| crystal | symmetry | system | functional | remark | result | experiment |
|---|---|---|---|---|---|---|
| PtSSe | P-1 | P-1 order with 54% unlike pairs | DFT (LDA) | - | computed energy band gap 0.00 eV | - |
| ordered Ge0.25Si0.75O2 | C2/m | +1% biaxial strain in the (100) plane | PBE+D3(BJ) | - | me* 0.43 m_e | - |
| ordered PbS0.2Te0.8 | I4/mmm | at 1.5 GPa | DFT (PBEsol) | - | unit cell dimension a 4.450 Å; c-axis length 31.34 Å; theoretical density 8.447 g/cm^3; ⟨dNN⟩ 3.074 Å; shortest Pb nearest-neighbour distance 2.903 Å; d_max from Pb to its first coordination shell 3.257 Å | - |
| MnCr2Ba2O8 | C2/m | - | PBE+U | - | maximum spin magnetic moment on a single atom 3.160 Bohr magnetons | - |
| Ge2NbZrO6 | P4/mmm | - | SevenNet-0 (machine-learned potential) | without LO-TO splitting | highest Γ-point phonon frequency 762 cm^-1 | - |
| Al2Ga2InScN6 | Cm | - | DFT (r2SCAN) | - | unit cell dimension a 11.93 Å; cell parameter along the b axis 3.271 Å; c-axis length 7.771 Å; theoretical density 4.947 g/cm^3; ⟨dNN⟩ 1.945 Å; lattice angle β of the conventional cell 104.6 ° | - |
| Ru2Ba3O7 | I4/mmm | - | MACE-MPA-0 (machine-learned potential) | - | softest optical mode frequency at q = 0 (negative if unstable) 69.39 cm^-1 | - |
| alpha-pentatantalum trisilicide | I4/mcm | -1% biaxial strain in the (110) plane | DFT (PBE) | - | DOS within ~0.4 eV of EF 0.360 states/eV per atom | - |
| SnPbO2 | - | two-dimensional crystal, +2% uniaxial strain in its plane, at right angles to a shortest lattice vector | optB88-vdW | - | electron affinity χ 2.54 eV | - |
| PtHfSi | F-43m | on the lattice of TiPtSi | DFT (PBEsol) | - | total (electronic + ionic) dielectric constant 17.6 | - |
| PZT 50/50 (Pb2ZrTiO6) | P4/mmm | - | DFT (PBE) | - | volume 13.6 A^3/atom | - |
| titanium orthosilicate (TiSiO4) | Cmmm | +1% biaxial strain in the (010) plane | DFT (PBE) | - | unit cell dimension a 6.357 Å; cell parameter along the b axis 6.349 Å; c-axis length 2.830 Å; theoretical density 4.069 g/cm^3; ⟨dNN⟩ 1.854 Å; shortest Ti nearest-neighbour distance 1.940 Å | - |
| vanadium dioxide (VO2) | I4/mmm | - | DFT (PBEsol) | - | DOS within ~0.4 eV of EF 0.433 states/eV per atom; degree of spin polarisation around EF 59.04 %; maximum spin magnetic moment on a single atom 0.994 Bohr magnetons | - |
| CuAu-ordered GaAs0.5P0.5 | - | - | RPBE | - | volume 23.2 A^3/atom | - |
| PtSi | P213 | - | WC | - | softest optical mode frequency at q = 0 (negative if unstable) 48.43 cm^-1 | - |
| gallium antimonide (GaSb) | Immm | - | DFT (PBEsol) | - | E_f 0.02 eV atom⁻¹ | GaSb (F-43m): formation enthalpy -41.8 kJ/mol (298 K) |
| BiFeSb | P2_1/c | - | DFT (PBE) | - | maximum spin magnetic moment on a single atom 1.310 Bohr magnetons | - |
| HgMnRbCsF6 | P4_2/mmc | - | MACE-MPA-0+D3(BJ) (machine-learned potential) | - | volume 17.8 A^3/atom | - |
| Ni4GeSi3 | Cmc21 | on the lattice of Pt4GeSi3 | AM05 | - | DOS within ~0.4 eV of EF 0.398 states/eV per atom | - |
| Cu2CdO3 | I-4m2 | - | DFT (PBE) | - | magnetic moment per atom 0.32 μB/atom | - |
| Ga8ZnNa | C2/m | - | PET-MAD-S 1.6 (machine-learned potential) | - | volume 19.5 A^3/atom | - |
| hcp Ru | P63/mmc | - | DFT (r2SCAN) | - | volume 13.5 A^3/atom | volume 13.57 Å³/atom (diffraction) |
| Sn2GeC | Pmm2 | - | PBE+SOC | - | DOS within ~0.2 eV of EF 0.299 states/eV per atom; mean Fermi speed 7.354 10⁵ m/s | - |
| Al2GaScO6 | R3 | - | SevenNet-0 (machine-learned potential) | - | Voigt–Reuss–Hill shear modulus 91.54 GPa; Hill-averaged Young's modulus 237.9 GPa; elastic stiffness constant C11 351.0 GPa; elastic stiffness constant C12 156.4 GPa; elastic stiffness constant C13 113.9 GPa; elastic stiffness constant C33 316.2 GPa | - |
| AlBP2 | - | two-dimensional crystal | HSE06@PBE | - | computed energy band gap 2.34 eV | - |
| GeSe | - | sheet | PBEsol+SOC | - | computed smallest direct gap 0.883 eV | - |
| ordered HfS1.5Se0.5 | P3m1 | - | PBE+D3(BJ) | - | theoretical density 6.540 g/cm^3; ⟨dNN⟩ 2.558 Å; unit cell dimension a 3.631 Å; c-axis length 11.84 Å; ⟨dNN⟩ (Hf site, 6-fold coordination) 2.569 Å | - |
| VPtSSe3 | P3m1 | - | PBE+D3(BJ) | - | magnetic moment per atom 0.21 μB/atom | - |
| potassium niobate (KNbO3) | C2/m | - | SevenNet-0 (machine-learned potential) | - | volume 16.3 A^3/atom | KNbO3 (P4mm): volume 12.98 Å³/atom (diffraction) |
| L12 MgAg3 | - | - | DFT (PBE) | - | bulk modulus B0 78 GPa | - |
| Ge3Si5 | Amm2 | +1% biaxial strain in the (100) plane | Tersoff (force field) | - | softest optical mode frequency at q = 0 (negative if unstable) 124.3 cm^-1 | - |
| manganese sulfide (MnS) | R-3m | - | DFT (PBEsol) | - | volume 15.9 A^3/atom | MnS (F-43m): volume 21.95 Å³/atom (diffraction) |